Computed values

According to r²SCAN, As1 S2 Sn1 Y4 (P2/m) has a volumetric mass density of 5.219 g/cm³, a ⟨d_NN⟩ of 2.873 Å, an a-axis length of 7.081 Å, a length of lattice vector b of 4.099 Å, a cell length c of 7.137 Å and a lattice angle β of the conventional cell of 109.6 °.
According to r2SCAN+rVV10, Sc6 Se1 Sn3 Te11 (Cm) has a volumetric mass density of 5.465 g/cm³, a ⟨d_NN⟩ of 2.912 Å, an a-axis length of 7.295 Å, a length of lattice vector b of 12.63 Å, a cell length c of 14.11 Å and a lattice angle β of the conventional cell of 99.92 °.
According to HSE, CsAuS2O8 (P-1) has a volumetric mass density of 4.299 g/cm³, a ⟨d_NN⟩ of 1.652 Å, an a-axis length of 4.301 Å, a cell length c of 9.162 Å and an average nearest-neighbor distance at the 12-coordinate Cs site of 3.341 Å.
According to GGA-PBEsol, Fe5 Mn1 Ni2 (I4/mmm) has a volumetric mass density of 8.502 g/cm³, a ⟨d_NN⟩ of 2.430 Å, an a-axis length of 5.526 Å, a cell length c of 5.776 Å and an average nearest-neighbor distance at the 8-coordinate Ni site of 2.430 Å.
According to GGA-PBEsol, In1 K1 Se2 (R3̄m) has a volumetric mass density of 4.830 g/cm³, a ⟨d_NN⟩ of 2.899 Å, an a-axis length of 4.048 Å, a cell length c of 22.67 Å and an average nearest-neighbor distance at the 6-coordinate K site of 3.262 Å.
According to r²SCAN, La2 Mn2 O5 (Pbam) has a volumetric mass density of 6.713 g/cm³, a ⟨d_NN⟩ of 2.083 Å, an a-axis length of 5.427 Å, a length of lattice vector b of 10.77 Å, a cell length c of 3.958 Å and an average nearest-neighbor distance at the 4-coordinate Mn site of 1.982 Å.
At the r2SCAN+D3(BJ) level, C₆H₈N₈S₈ (C2/m) (at 3 GPa) shows a volumetric mass density of 2.104 g/cm³, a ⟨d_NN⟩ of 1.343 Å and a d_avg (S site to first-shell neighbours) of 1.703 Å.
At the r²SCAN level, Au1 Sb1 Sn1 (P4₂22) shows a volumetric mass density of 9.322 g/cm³, a ⟨d_NN⟩ of 2.926 Å, an a-axis length of 6.790 Å and a cell length c of 6.759 Å.
Measurements on Eu1 Ge3 Pt1 (I4mm) find a = 4.463, c = 10.062 Å (293 K, Guinier powder XRD). According to GGA-PBEsol, Eu1 Ge3 Pt1 (I4mm) has a volumetric mass density of 9.568 g/cm³, a ⟨d_NN⟩ of 2.609 Å, an a-axis length of 4.439 Å, a cell length c of 9.953 Å and an average nearest-neighbor distance at the 5-coordinate Pt site of 2.464 Å.
According to r²SCAN, La1 Mg2 O6 Sb1 (R3) has a volumetric mass density of 5.557 g/cm³, a ⟨d_NN⟩ of 2.041 Å, an a-axis length of 5.394 Å, a cell length c of 14.42 Å and an average nearest-neighbor distance at the 6-coordinate La site of 2.469 Å.
At the r²SCAN level, La1 Lu1 O3 (P3m1) shows a volumetric mass density of 8.229 g/cm³, a ⟨d_NN⟩ of 2.289 Å, an a-axis length of 3.766 Å, a cell length c of 5.945 Å and an average nearest-neighbor distance at the 4-coordinate Lu site of 2.197 Å.
At the r²SCAN level, Ga1 Ni1 Pd1 Rh1 (F4̄3m) shows a volumetric mass density of 10.58 g/cm³, a ⟨d_NN⟩ of 2.582 Å, an a-axis length of 5.963 Å and an average nearest-neighbor distance at the 8-coordinate Ni site of 2.582 Å.
At the r2SCAN+D3(BJ) level, F2 O3 S2 Si1 (P3₁21) shows a volumetric mass density of 2.453 g/cm³, a ⟨d_NN⟩ of 1.545 Å, an a-axis length of 5.819 Å, a cell length c of 12.34 Å and an average nearest-neighbor distance at the 2-coordinate Si site of 1.565 Å.
At the rVV10 level, C₃H₉IPb (P2₁/m) shows a volumetric mass density of 3.469 g/cm³, a ⟨d_NN⟩ of 1.324 Å, an a-axis length of 6.439 Å, a length of lattice vector b of 8.159 Å, a cell length c of 6.912 Å and a lattice angle β of the conventional cell of 91.41 °.
At the GGA-PBEsol level, Br6 Na2 U1 (Fm3̄m) shows a volumetric mass density of 4.240 g/cm³, a ⟨d_NN⟩ of 2.960 Å, an a-axis length of 10.62 Å and an average nearest-neighbor distance at the 12-coordinate Na site of 3.754 Å.
At the GGA-PBEsol level, CuAsSe4 (I41md) shows a volumetric mass density of 5.761 g/cm³, a ⟨d_NN⟩ of 2.412 Å, an a-axis length of 8.444 Å, a cell length c of 7.348 Å and a shortest interatomic distance involving Cu of 2.386 Å.
Experiment gives MgGeP2 (sphalerite, F-43m) a density of 2.92 g/cm³ (298 K, X-ray). At the r²SCAN level, MgGeP2 (Amm2) shows a volumetric mass density of 2.944 g/cm³, a ⟨d_NN⟩ of 2.352 Å, an a-axis length of 8.057 Å, a length of lattice vector b of 7.904 Å and a cell length c of 11.26 Å.
According to r²SCAN, Pd1 Rh4 Sc5 (P4/mmm) has a volumetric mass density of 7.297 g/cm³, a ⟨d_NN⟩ of 2.789 Å, an a-axis length of 3.200 Å, a cell length c of 16.51 Å and an average nearest-neighbor distance at the 8-coordinate Rh site of 2.790 Å.
At the GGA-PBEsol level, Se4 Sr1 (C2/c) shows a volumetric mass density of 5.270 g/cm³, a ⟨d_NN⟩ of 2.624 Å, an a-axis length of 5.965 Å, a length of lattice vector b of 11.00 Å, a cell length c of 7.764 Å and a lattice angle β of the conventional cell of 93.65 °.
At the r²SCAN level, Au1 Cs2 F6 Rb1 (Fm3̄m) shows a volumetric mass density of 5.185 g/cm³, a ⟨d_NN⟩ of 2.419 Å, an a-axis length of 9.467 Å and an average nearest-neighbor distance at the 6-coordinate Au site of 2.124 Å.
According to r²SCAN, Al3 S4 (C2/m) has a volumetric mass density of 2.819 g/cm³, a ⟨d_NN⟩ of 2.393 Å, an a-axis length of 11.75 Å, a length of lattice vector b of 3.491 Å, a cell length c of 6.095 Å and a lattice angle β of the conventional cell of 99.89 °.
At the r2SCAN+rVV10 level, Br1 Cl3 Ni2 (P1̄) (P-1 order with 50% unlike pairs) shows a volumetric mass density of 4.012 g/cm³, a ⟨d_NN⟩ of 2.211 Å, an a-axis length of 6.633 Å, a length of lattice vector b of 6.725 Å and a cell length c of 7.107 Å.
According to GGA-PBEsol, Cs1 Sc1 Te2 (P6₃/mmc) has a volumetric mass density of 5.214 g/cm³, a ⟨d_NN⟩ of 3.130 Å, an a-axis length of 4.283 Å, a cell length c of 17.37 Å and an average nearest-neighbor distance at the 6-coordinate Cs site of 3.700 Å.
According to r²SCAN, TiNbCo2Cu (P42/mnm) has a volumetric mass density of 7.959 g/cm³, a ⟨d_NN⟩ of 2.445 Å, an a-axis length of 6.793 Å and a cell length c of 5.828 Å.